cadmium telluride by PBEsol -> volume 34.2 Å³/atom; vs measured: volume 34.01 Å³/atom (diffraction)
La2Pd2GeAs (P-6m2, #187), pressure: 2 GPa by r²SCAN -> volume 22.4 Å³/atom
BeMgCd2Te4 (P-42m, #111) by PET-OMAD-S (machine-learned potential) -> volume 30.6 Å³/atom
InGa2Al3Sb6 (P3m1), at 4 GPa by HSE06 -> volume 28.2 Å³/atom
WB2 (R-3m) by r2SCAN-L -> volume 9.6 Å³/atom; vs measured: WB2 (P6/mmm): volume 8.03 Å³/atom (diffraction)
dicopper oxide (P4_32_12, #96) by PBEsol -> volume 12.4 Å³/atom; vs measured: Cu2O (Pn-3m): volume 12.96 Å³/atom (diffraction)
LaCo2Si2 (Fmmm, #69) by r²SCAN -> volume 16.0 Å³/atom; vs measured: LaCo2Si2 (I4/mmm): volume 16.27 Å³/atom (diffraction)
NaCuHgSiS4 (I-4, #82) by r²SCAN -> volume 21.5 Å³/atom